At the DFT (r2SCAN) level, LaNi2Al3 in #191 shows an average volume per atom of 17 Å^3/atom. Experimentally, LaNi2Al3 (Cmcm) has a volume of 17.06 Å³/atom (diffraction). According to DFT (r2SCAN), MgScCo2Ni2 in #44 has an average volume per atom of 13 Å^3/atom. At the hybrid DFT (HSE06) level, NbTiSi4 in C2/m shows an average volume per atom of 14 Å^3/atom. At the HSE06+D3 level, ZrS2Br2 in #12 (+2% isotropic strain within the (001) plane) shows an average volume per atom of 28 Å^3/atom. According to r2SCAN+SOC, Sr3SbBr3 in #221 has an average volume per atom of 38 Å^3/atom. At the MS-PBEl level, GaB in R3m shows an average volume per atom of 12 Å^3/atom. According to DFT (PBEsol), HgTe in #136 has an average volume per atom of 37 Å^3/atom. Experimentally, HgTe (F-43m) has a volume of 33.50 Å³/atom (diffraction). According to PET-OMat-S (machine-learned potential), CrRh4CuGa2 in P4/mmm (at 10 GPa) has an average volume per atom of 13 Å^3/atom. According to rev-vdW-DF2, SiSe2 in C222 has an average volume per atom of 25 Å^3/atom. Measurements on SiSe2 (Ibam) find a volume of 28.25 Å³/atom (diffraction). At the DFT (r2SCAN) level, Hg2AlBiO6 in #146 shows an average volume per atom of 13 Å^3/atom. According to DFT (PBEsol), PtSn2 in #58 has an average volume per atom of 23 Å^3/atom. In the lab, PtSn2 (Fm-3m) shows a volume of 22.19 Å³/atom (diffraction). According to DFT (PBEsol), Pb2HgSeS2 in #15 has an average volume per atom of 25 Å^3/atom.